At the PBE+D3 level, InB6P7 in Fmm2 shows a volume of 17.6 Å³/atom. At the DFT (PBEsol) level, PdCoSi₂ in Pmn2₁, no. 31 shows a volume of 13.0 Å³/atom. At the DFT (PBE) level, alpha-Zr₂N₂S shows a volume of 14.7 Å³/atom. Experimentally, Zr2N2S (P-3m1) has a volume of 14.43 Å³/atom (diffraction). At the SevenNet-0 (machine-learned potential) level, TiVGe₂ in Pmm2, no. 25 (remark: doubtful: it relaxed to a cell whose proportions differ from the given one's by over 8%) shows a volume of 15.8 Å³/atom. At the DFT (PBEsol) level, Ti₃V₃GaGe in R3, no. 146 shows a volume of 14.3 Å³/atom. According to TPSS, HgSnSeTe in Ima2, no. 46 (at 1.5 GPa) has a volume of 26.5 Å³/atom. According to DFT (PBE), BaPtSb in P6̄m2, no. 187 has a volume of 30.4 Å³/atom. According to PET-MAD-S 1.6 (machine-learned potential), PbCaTi₂O₆ in R3m, no. 160 (-3% biaxial strain in the (0001) plane) has a volume of 11.5 Å³/atom.